Calculated properties

Q: What does DFT (PBEsol) give for the (010) surface of Sc3Zn2Al (space group Cmmm)?
A: The work function is 3.73 eV.

Experimentally, Y3Ga5O12 (Ia-3d) has an optical gap of 5.93 eV (8 K, host exciton peak) and a density of 5.79 g/cm³ (garnet, single crystal, 298 K).
Q: What does r2SCAN0 give for Y3Ga5O12 (space group Ia-3d)?
A: The theoretical direct band gap is 6.67 eV, the density ρ is 5.89 g/cm^3 and the formation energy ΔE_cp relative to the most competing phases is -49 meV/atom.

Task: estimate the the Boltzmann equation for a metal (on r2SCAN's electron-phonon coupling, with PBEsol's spin-orbit correction) result for Hf3BN2 (space group Immm).
Answer: electronic mean free path ℓ at T = 300 K from r²SCAN, with any spin–orbit coupling correction included 9.1 nm, phonon-limited electrical resistivity at 300 K 16.59 μΩ cm, electrical resistivity of a square nanowire 8 nm wide at 300 K (r2SCAN, with any SOC correction) 22.1 μΩ cm, electron transport relaxation time τ_tr at 300 K (Drude model, r2SCAN, incl. any SOC correction) 10.7 fs, resistivity anisotropy ρ_max/ρ_min (r2SCAN, with any spin-orbit correction) 1.43 and ρ_ph(300 K) along the best-conducting direction (r2SCAN, SOC-corrected where applicable) 13.89 μΩ cm

Q: What does G₀W₀@r2SCAN (with r2SCAN's spin-orbit coupling added) give for KScGe2O6 (space group C2/c)?
A: The theoretical G0W0+SOC direct band gap is 6.65 eV and the theoretical E_g,dir − E_g (G0W0+SOC) is 0.06 eV.

Task: estimate the r2SCAN+rVV10, without spin-orbit coupling, averaged at 300 K, over all directions result for GeSiTe3 (space group C2/m).
Answer: avg. m_h* 0.66 m₀

Task: estimate the r2SCAN meta-GGA result for Ba3CdTa2O9 (space group P-3m1).
Answer: enthalpy of formation -3.07 eV per atom

Q: What does isotropic Eliashberg theory in PBEsol give for Nb4V2Si5 (space group Ibam)?
A: The isotropic Migdal–Eliashberg critical temperature is 2.9 K.

Q: What does HSE06 hybrid DFT give for CsTlHg2S4 (space group I222)?
A: The enthalpy of formation is -0.50 eV per atom.